First-principles data

We ran GFN1-xTB (tight binding) on titanium dioxide (Fd-3m) (biaxial ε∥ = -2.25%, (110) plane) and found that its calculated smallest direct gap is 3.170 eV. Experiment gives unstrained TiO2 (anatase, I41/amd) a smallest direct gap of 3.5 eV.
We ran GGA-PBEsol on In2AlBZrO6 (R3m) (in the Ag2AlBZrO6 lattice) and found that its calculated smallest direct gap is 1.667 eV.
We ran HSE06@PBE on MgCd5Te6 (P3m1) and found that its calculated smallest direct gap is 1.697 eV.
When Hf2LaKO6 (Amm2) is calculated with r²SCAN, the calculated smallest direct gap is 4.327 eV.
When Ge2In2O5 (P-3m1) is calculated with GW (G₀W₀@PBEsol), the calculated smallest direct gap is 0.742 eV.
When a sheet of Hf2S3Se is calculated with r²SCAN, the calculated smallest direct gap is 1.350 eV.
We ran GFN1-xTB (tight binding) on Si2GeN4 (P21/m) (-2% uniaxial strain along [100]) and found that its calculated smallest direct gap is 3.989 eV.
We ran HSE06@PBE on boron nitride (Fmm2) (-3.6% (010) biaxial strain, out-of-plane dimension fixed) and found that its calculated smallest direct gap is 6.207 eV. Experimentally, BN (hexagonal (h-BN), P63/mmc) has a smallest direct gap of 6.4 eV (film, 300 K, photocurrent spectroscopy).
We ran PW91 on Ag2Ge2O3 (R-3m) (P = 6 GPa) and found that its calculated smallest direct gap is 0.757 eV.
We ran GGA-PBE on orthorhombic lanthanum indate (Pnma) (+1.5% [010] uniaxial strain) and found that its calculated smallest direct gap is 2.674 eV.
We ran HSE06+SOC on ZnMgSe2 (P3m1) (-1% [1-100] uniaxial strain) and found that its calculated smallest direct gap is 2.489 eV.
When Ta2HfSrO8 (Cm) is calculated with HSE06@PBE, the calculated smallest direct gap is 5.372 eV.